Formula	Space group	System	Method	Mean atomic volume [A^3/atom]	observed
TiTa2Mo6	P-31m	-	SevenNet-0 (machine-learned potential)	16.5	-
trigonal ZnPbF6	P-3	-	GGA-PBEsol	12.3	ZnPbF6 (R-3): volume = 13.86 Å³/atom (diffraction)
orthorhombic Co5CuAg6	Cmmm	-	EAM (force field)	14.4	-
Sn5S6Te4	P3m1	-1.6% biaxial strain in the (0001) plane	rev-vdW-DF2	25.7	-